As measured, InSe (layered) has a smallest direct gap of 1.42 eV (optical). We ran HSE on InSe [#12] and found that its calculated least direct gap is 1.22 eV. We ran HSEsol on K3Cu3PN [#160] and found that its volume is 20.9 Å³/atom. When ordered Cs0.5K0.5H [#166] is calculated with r2SCAN+rVV10, the net moment is 0.00 μB/atom. When CrSCl [#216] is calculated with r2SCAN+rVV10, the volume is 20.0 Å³/atom. When GdCo3NiB4 [Pmn21] is calculated with r²SCAN, the net moment is 0.00 μB/atom. We ran HSEsol on K2ZnS2 [#72] and found that its energy of formation is -1.20 eV/atom. We ran r2SCAN+rVV10 on HgIBr [#31] and found that its volume is 35.6 Å³/atom. We ran GGA-PBE on Ba2SiS4 [#11] and found that its volume is 27.8 Å³/atom. Experiment gives Ba2TiO4 (P21/c) a formation enthalpy of -2243 kJ/mol. We ran r²SCAN on Ba2TiO4 [#70] and found that its energy of formation is -3.26 eV/atom. When KHTeO4 [#15] is calculated with r²SCAN, the calculated least direct gap is 3.21 eV. When Tl2Cu2PdO4 [#139] is calculated with r2SCAN+rVV10, the largest atomic moment is 0.46 μB, the magnetisation is 0.00 T, the size of the spin polarisation at Fermi level is 0.0 % and the lead of parallel spins over the best other order is -52.9 meV per magnetic atom. Experimentally, K2S2O7 (C2/c) has a volume of 14.95 Å³/atom (diffraction). When K2S2O7 [Imm2] is calculated with r²SCAN, the volume is 16.3 Å³/atom.